## NbRbOBr4 (C2, No. 5)
r2SCAN+D3(BJ) results
lattice parameter along the a axis: 13.17 Å
b-axis lattice constant: 4.047 Å
unit-cell edge length c: 7.856 Å

## ordered Mg0.25Zn0.75O (C2/m, No. 12)
DFT-HSE06 results
lattice parameter along the a axis: 11.10 Å
b-axis lattice constant: 6.515 Å
unit-cell edge length c: 5.545 Å
crystal density: 4.712 g/cm³
mean NN distance: 1.951 Å
conventional unit cell angle β: 90.05 °

## Ca2Cu3O5 (Cmmm)
DFT-r2SCAN results
lattice parameter along the a axis: 3.849 Å
b-axis lattice constant: 19.09 Å
unit-cell edge length c: 3.192 Å

## ScZrTi2P2 (I4mm), As substituting for P (next to 4 Sc, 4 Ti and 1 Zr), 1 in 10
DFT-r2SCAN results
lattice parameter along the a axis: 3.715 Å
unit-cell edge length c: 14.47 Å
average distance from the dopant site to its 9 nearest neighbors: 2.726 Å
volume change per atom: 0.715 %

## ordered PtSe1.6Te0.4 (P-1, No. 2), S-on-Se substitution (S_Se) (site 1 of 4), 1 in 16
r2SCAN+D3(BJ) results
lattice parameter along the a axis: 3.785 Å
b-axis lattice constant: 8.422 Å
unit-cell edge length c: 11.11 Å
average distance from the dopant site to its 3 nearest neighbors: 2.425 Å
volume change per atom: -0.234 %

## hexagonal La2O3 (P-3m1)
DFT-r2SCAN results
lattice parameter along the a axis: 3.936 Å
unit-cell edge length c: 6.125 Å
expt.: a = 3.93, c = 6.12 Å (powder X-ray diffraction)

## magnesium sesquicarbide (C2/m, No. 12)
DFT-HSE06 results
lattice parameter along the a axis: 4.783 Å
b-axis lattice constant: 4.666 Å
unit-cell edge length c: 5.008 Å
expt.: a = 4.831, b = 4.7 Å (synchrotron powder X-ray diffraction, on the paper's own axes)

## chromium mononitride (P6_3/mmc, No. 194)
DFT-PBEsol results
lattice parameter along the a axis: 2.655 Å
unit-cell edge length c: 10.24 Å
crystal density: 7.014 g/cm³
mean NN distance: 1.992 Å
closest atom–atom distance: 1.988 Å
expt.: CrN (NaCl type, Fm-3m): density = 6.1 g/cm³ (X-ray density, X-ray powder diffraction)

## CuBa2O3 (Immm, No. 71)
DFT-r2SCAN results
lattice parameter along the a axis: 3.801 Å
b-axis lattice constant: 4.117 Å
unit-cell edge length c: 13.05 Å
crystal density: 6.281 g/cm³
mean NN distance: 2.195 Å
closest atom–atom distance: 1.914 Å

## Ga3In3As2Sb4 (Pmm2, No. 25), Zn-on-Ga substitution (Zn_Ga) (site 1 of 3), 1 in 6
DFT-r2SCAN results
lattice parameter along the a axis: 4.328 Å
b-axis lattice constant: 4.366 Å
unit-cell edge length c: 18.79 Å
average distance from the dopant site to its 4 nearest neighbors: 2.623 Å
volume change per atom: -0.688 %

## Pt9FeZr2 (P4/mmm, No. 123)
DFT-PBEsol results
remark: not the ground state
lattice parameter along the a axis: 3.962 Å
unit-cell edge length c: 11.81 Å

## ordered In0.75Al0.25P0.5Sb0.5 (Amm2, No. 38)
DFT-HSE06 results
lattice parameter along the a axis: 4.337 Å
b-axis lattice constant: 8.608 Å
unit-cell edge length c: 12.27 Å

## lead(IV) oxide (Pnma, No. 62), W-on-Pb substitution (W_Pb), 1 in 8
DFT-r2SCAN results
lattice parameter along the a axis: 8.220 Å
b-axis lattice constant: 3.574 Å
unit-cell edge length c: 5.670 Å
average distance from the dopant site to its 7 nearest neighbors: 2.116 Å
volume change per atom: 3.454 %

## ordered Rb1.5Na0.5BeF4 (P-3m1, No. 164), Li-on-Be substitution (Li_Be), 12.5% Li
DFT-r2SCAN results
lattice parameter along the a axis: 5.753 Å
unit-cell edge length c: 7.470 Å
average distance from the dopant site to its 4 nearest neighbors: 1.865 Å
volume change per atom: 1.333 %

## rocksalt tin(II) selenide, Br-on-Se substitution (Br_Se), 1 in 16
DFT-PBEsol results
lattice parameter along the a axis: 5.966 Å
average distance from the dopant site to its 6 nearest neighbors: 3.100 Å
volume change per atom: 1.057 %

## In4RbI5 (I4/m, No. 87)
DFT-HSE06 results
lattice parameter along the a axis: 11.26 Å
unit-cell edge length c: 7.125 Å
crystal density: 4.335 g/cm³
mean NN distance: 3.490 Å
closest atom–atom distance: 3.472 Å

## Ti2TaC3 (P-3m1, No. 164), B-on-C substitution (B_C) (next to 3 Ta and 3 Ti), 1 in 12
DFT-r2SCAN results
lattice parameter along the a axis: 3.107 Å
unit-cell edge length c: 7.586 Å
average distance from the dopant site to its 6 nearest neighbors: 2.222 Å
volume change per atom: 0.787 %

## orthorhombic tungsten diphosphide, Li-on-W substitution (Li_W), 12.5% Li
DFT-r2SCAN results
lattice parameter along the a axis: 3.161 Å
b-axis lattice constant: 11.26 Å
unit-cell edge length c: 5.011 Å
average distance from the dopant site to its 7 nearest neighbors: 2.534 Å
volume change per atom: 0.543 %

## Ti3C2O (C2/m, No. 12)
DFT-r2SCAN results
lattice parameter along the a axis: 5.278 Å
b-axis lattice constant: 9.124 Å
unit-cell edge length c: 5.296 Å

## Sn3Pt2 (P6_3/mmc, No. 194)
DFT-r2SCAN results
lattice parameter along the a axis: 4.369 Å
unit-cell edge length c: 13.07 Å
expt.: a = 4.33, c = 12.96 Å (D5b)

## ordered Nb2In0.5Ga0.5B (P-6m2, No. 187), Zn-on-Ga substitution (Zn_Ga), 1 in 4
DFT-r2SCAN results
lattice parameter along the a axis: 3.227 Å
unit-cell edge length c: 14.05 Å
average distance from the dopant site to its 6 nearest neighbors: 2.828 Å
volume change per atom: -0.018 %

## ordered Rb0.5K0.5MgH3 (P4/mmm, No. 123), Ba-on-K substitution (Ba_K), 1 in 4
DFT-r2SCAN results
lattice parameter along the a axis: 4.095 Å
unit-cell edge length c: 8.170 Å
average distance from the dopant site to its 12 nearest neighbors: 2.792 Å
volume change per atom: 3.413 %

## PtRh4Ti5 (P4/mmm, No. 123)
DFT-r2SCAN results
lattice parameter along the a axis: 2.927 Å
unit-cell edge length c: 17.36 Å
crystal density: 9.446 g/cm³
mean NN distance: 2.678 Å
closest atom–atom distance: 2.638 Å

## ordered In0.5Ga2.5NAs2 (Pm, No. 6), Se-on-As substitution (Se_As) (site 3 of 4), 1 in 8
DFT-r2SCAN results
lattice parameter along the a axis: 6.626 Å
b-axis lattice constant: 3.792 Å
unit-cell edge length c: 9.299 Å
average distance from the dopant site to its 4 nearest neighbors: 2.566 Å
volume change per atom: 1.056 %